Computed values

1. AlCuSe$_2$ in P4$_2$/m, #84: optB88-vdW mean atomic volume 26 Å^3/atom; vs lab value: AlCuSe2 (I-42d): volume 21.54 Å³/atom (diffraction)
2. B$_4$P$_3$Sb in Amm2, #38: GFN1-xTB (tight binding) mean atomic volume 13 Å^3/atom